{"formula": "willemite-II trisilicon tetranitride", "sg": "No. 220", "xc": "PBE", "computed band gap E_g [eV]": 4.04, "experiment": "Si3N4 (c (cubic), Fd-3m): band gap = 4.8 eV"}
{"formula": "ordered In0.5Ga0.5As", "sg": "No. 156", "xc": "HSE06", "computed band gap E_g [eV]": 0.16, "experiment": "In0.5Ga0.5As (alloy): band gap = 0.8 eV (polycrystal, 100 K, direct, n = 5e16 to 2.5e18 cm-3, photoconductivity)"}
{"formula": "gamma-TiAl", "sg": "P4/mmm", "xc": "r2SCAN+rVV10", "computed band gap E_g [eV]": 0.00, "experiment": "TiAl (phase not stated): band gap = 0 eV (metallic, no gap)"}
{"formula": "Sn2GeSiO8", "sg": "P2/m", "case": "+1.5% biaxial strain in the (001) plane", "xc": "PBE", "computed band gap E_g [eV]": 1.36}
{"formula": "HfNiSi2", "sg": "Pmma", "case": "at 3 GPa", "xc": "BLYP", "computed band gap E_g [eV]": 0.00}
{"formula": "β-disodium disulfide", "xc": "r2SCAN", "computed band gap E_g [eV]": 1.55}
{"formula": "Ge2SSe", "sg": "Pmn21", "case": "at 1.5 GPa", "xc": "rVV10", "computed band gap E_g [eV]": 0.86, "experiment": "Ge2SSe (alloy, Pnma) at ambient pressure: band gap = 1.38 eV (polarised absorption and photoreflectance)"}
{"formula": "MoTa3S6", "sg": "No. 146", "xc": "PBE", "computed band gap E_g [eV]": 0.00}